We ran PBEsol on the (112̄0) surface plane of Li₄PCl [R3̄m, no. 166] (4.2 Å film) and found that its average nearest-neighbor distance is 2.350 Å, its z_max − z_min of the slab's atomic positions is 2.044 Å and its shortest interatomic distance d_min is 2.330 Å. We ran PBE+D3(BJ) on a two-dimensional structure of Hf₂VSe₆ [C2/m, no. 12] (1 layer) and found that its average DOS within approximately ±0.2 eV of the Fermi level is 0.500 states/eV per atom, its spin polarisation in the vicinity of the Fermi level is 81.44 % and its largest atomic spin magnetic moment is 1.232 μB. We ran SevenNet-0 (machine-learned potential) on SnPtS₄ [Imma, no. 74] and found that its bulk modulus B_0 is 28 GPa. When ScNbO4 (P2/c) is measured, the optical gap is 4.8 eV (from a fit with excitons, not a Tauc plot, at room temperature, by diffuse reflectance, on a powder). We ran HSE06 on ScNbO₄ [C2/c, no. 15] and found that its theoretical electronic band gap is 4.9 eV. We ran r2SCAN on a neutral Sn-on-Nb antisite in A15 Nb3Sn [Pm-3n] (32-atom cell) and found that its average DOS within approximately ±0.4 eV of the Fermi level is 0.857 states/eV per atom. Experiment gives NaS (R-3m) a volume of 26.23 Å³/atom (diffraction). We ran PBE on beta-NaS and found that its volume is 23 A^3/atom. When the (1 1 0) surface plane of zinc-blende SnC [F4̄3m, no. 216] (8.9 Å film, hydrogen-capped) is calculated with r2SCAN, the electron affinity χ is 2.6 eV. We ran r2SCAN on P incorporated on the C sublattice (P_C) in TiTaCN [R3m, no. 160] (1 in 7) and found that its substitutional energy is 2.4 eV. We ran PBE on GeCSi6 [P-42m] (remark: doubtful: it includes the strain energy of another functional's geometry) and found that its energy relative to the composition-weighted average of GeSi₃ and CSi₃ in their P4̄m2 forms is 61.03 meV/atom. We ran r2SCAN+D4 on Sb incorporated on the Se sublattice (Sb_Se) in a sheet of In₂SeS (25% Sb) (remark: doubtful) and found that its WF is 6.0 eV. When CuAu-ordered Ga₂AsP [P4̄m2, no. 115] is calculated with PET-OMAD-S (machine-learned potential), the G_VRH is 41.10 GPa, the Young's modulus (Voigt–Reuss–Hill average) is 103.5 GPa, the frequency of the highest optical mode at Γ in the computed cell is 339.6 1/cm, the energy relative to the composition-weighted average of GaAs and GaP in their F4̄3m forms is 6.130 meV/atom, the ν_H is 0.259 and the polycrystalline P-wave velocity is 5.148 km/s. When Li₄Ag₂InBi [R3m, no. 160] is calculated with PBEsol, the volume is 18 A^3/atom.